First-principles data

When a substitutional Ni impurity at the Co site (16-fold site) in Co5Hf (space group #216) (on 1 of 20 sublattice sites) is calculated with GGA-PBEsol, the lattice parameter a is 6.604 Å, the average bond length at the dopant site (16 nearest neighbors) is 2.766 Å and the relative change in mean atomic volume is 0.059 %.
We ran r²SCAN on a substitutional Lu impurity at the Y site (next to 3 S and 3 Se) in Y8CSe3S4 (space group #166) (on 1 of 16 sublattice sites) and found that its lattice parameter a is 7.918 Å, its c-axis length is 19.14 Å, its average bond length at the dopant site (6 nearest neighbors) is 2.745 Å and its relative change in mean atomic volume is -0.557 %.
When a substitutional Sn impurity at the Co site in Heusler Co2FeGe (space group #225) (on 1 of 16 sublattice sites) is calculated with r²SCAN, the lattice parameter a is 5.788 Å, the average bond length at the dopant site (8 nearest neighbors) is 2.652 Å and the relative change in mean atomic volume is 4.491 %.
We ran r²SCAN on Sn2Cd2P3Sb (space group #5) and found that its lattice parameter a is 13.32 Å, its lattice parameter b is 6.061 Å, its c-axis length is 6.122 Å, its density ρ is 5.086 g/cc, its ⟨dNN⟩ is 2.576 Å and its conventional unit cell angle β is 116.6 deg.
We ran GGA-PBEsol on PdEuKO3 (space group #12) and found that its lattice parameter a is 13.00 Å, its lattice parameter b is 3.901 Å, its c-axis length is 7.313 Å, its density ρ is 6.392 g/cc, its ⟨dNN⟩ is 2.143 Å and its conventional unit cell angle β is 104.5 deg.
We ran r2SCAN+rVV10 on a substitutional Sb impurity at the Se site in 2H-WSe2 (on 1 of 16 sublattice sites) and found that its lattice parameter a is 3.310 Å, its c-axis length is 13.26 Å, its average bond length at the dopant site (3 nearest neighbors) is 2.749 Å and its relative change in mean atomic volume is 1.424 %.
When GaIn2N3 (space group #157) is calculated with r²SCAN, the lattice parameter a is 5.934 Å and the c-axis length is 5.565 Å.
When a substitutional C impurity at the As site in AlIn3N3As (space group #6) (on 1 of 4 sublattice sites) is calculated with r²SCAN (remark: doubtful: the cells may differ in a second way, such as a distortion that only some of them made, so their differences needn't come from the stated change), the lattice parameter a is 5.774 Å, the lattice parameter b is 3.472 Å, the c-axis length is 6.390 Å, the average bond length at the dopant site (4 nearest neighbors) is 2.144 Å and the relative change in mean atomic volume is -8.732 %.
When Cu2NpGe2 (space group #139) is calculated with GGA-PBEsol, the lattice parameter a is 3.994 Å, the c-axis length is 10.22 Å, the density ρ is 10.37 g/cc, the ⟨dNN⟩ is 2.536 Å and the shortest interatomic distance d_min is 2.400 Å.
When a substitutional Cd impurity at the Fe site (next to 8 Fe) in D03-ordered AlFe3 (on 1 of 24 sublattice sites) is calculated with GGA-PBEsol, the lattice parameter a is 5.703 Å, the average bond length at the dopant site (8 nearest neighbors) is 2.527 Å and the relative change in mean atomic volume is 2.362 %.
When FeB-type MnB (space group #62) is calculated with GGA-PBEsol, the lattice parameter a is 5.363 Å, the lattice parameter b is 2.963 Å, the c-axis length is 4.071 Å, the density ρ is 6.752 g/cc, the ⟨dNN⟩ is 1.969 Å and the mean Mn–neighbor distance (7 nearest neighbors) is 2.154 Å. When it is measured, a = 5.563, b = 2.977, c = 4.147 Å (300 K, diffraction, on the paper's own axes) and the density is 6.32 g/cm³ (X-ray).
When a substitutional Ni impurity at the Pd site in Pd2Ti (space group #139) (on 1 of 18 sublattice sites) is calculated with r²SCAN, the lattice parameter a is 3.243 Å, the c-axis length is 8.629 Å, the average bond length at the dopant site (14 nearest neighbors) is 2.865 Å and the relative change in mean atomic volume is -1.025 %.
When Co substituting for Ag (next to 7 Ag and 3 Te) in RbAg3Te2 (space group P-1) (1 in 18) is calculated with r²SCAN, the lattice parameter a is 4.572 Å, the lattice parameter b is 9.131 Å, the c-axis length is 9.271 Å and the relative change in mean atomic volume is -0.699 %.
When Te substituting for S (next to 4 Cd) in CdHgSSe (space group P3m1) (1 in 9) is calculated with r²SCAN, the lattice parameter a is 4.290 Å, the c-axis length is 21.02 Å, the average bond length at the dopant site (4 nearest neighbors) is 2.810 Å and the relative change in mean atomic volume is 1.757 %.
We ran GGA-PBEsol on a (100) slab of Zn3Ru (~7 Å thick) and found that its lattice parameter a is 3.723 Å, its lattice parameter b is 15.31 Å, its ⟨dNN⟩ is 2.543 Å and its separation of the outermost nuclei along the surface normal is 5.974 Å.
When AlCo2Ge (space group #225) is calculated with r²SCAN, the lattice parameter a is 5.688 Å.
When Co2B2O5 (space group P-1) is calculated with HSE, the lattice parameter a is 3.185 Å, the lattice parameter b is 6.164 Å and the c-axis length is 9.250 Å.
When a substitutional Ti impurity at the vanadium site in CdV2Cl6 (space group #12) (on 1 of 6 sublattice sites) is calculated with r2SCAN+rVV10 (remark: not the ground state), the lattice parameter a is 13.21 Å, the lattice parameter b is 3.690 Å, the c-axis length is 8.636 Å, the average bond length at the dopant site (6 nearest neighbors) is 2.541 Å and the relative change in mean atomic volume is 0.703 %.
We ran r²SCAN on Al substituting for Sn in La6Sn2NO (space group Fm-3m) (1 in 8) and found that its lattice parameter a is 10.16 Å, its average bond length at the dopant site (12 nearest neighbors) is 3.565 Å and its relative change in mean atomic volume is -0.096 %.
We ran r²SCAN on BeHg3Te4 (space group Amm2) and found that its lattice parameter a is 4.471 Å, its lattice parameter b is 8.972 Å and its c-axis length is 12.75 Å.
When InAuPd4 (space group #12) is calculated with r²SCAN, the lattice parameter a is 8.918 Å, the lattice parameter b is 3.940 Å, the c-axis length is 5.771 Å, the density ρ is 12.73 g/cc, the ⟨dNN⟩ is 2.811 Å and the conventional unit cell angle β is 108.4 deg.
When Ag substituting for Cu in Cu2CdSiSe2Te2 (space group Fmm2) (10% Ag) is calculated with HSE, the lattice parameter a is 8.400 Å, the lattice parameter b is 8.534 Å, the c-axis length is 11.49 Å, the average bond length at the dopant site (4 nearest neighbors) is 2.694 Å and the relative change in mean atomic volume is 1.190 %.
We ran r²SCAN on NbPbO3 (space group #221) and found that its lattice parameter a is 4.058 Å.
When Pt substituting for Au in Sc3NiAu2 (space group P4/mmm) (1 in 8) is calculated with r²SCAN, the lattice parameter a is 3.283 Å, the c-axis length is 10.01 Å, the average bond length at the dopant site (14 nearest neighbors) is 3.066 Å and the relative change in mean atomic volume is -0.688 %.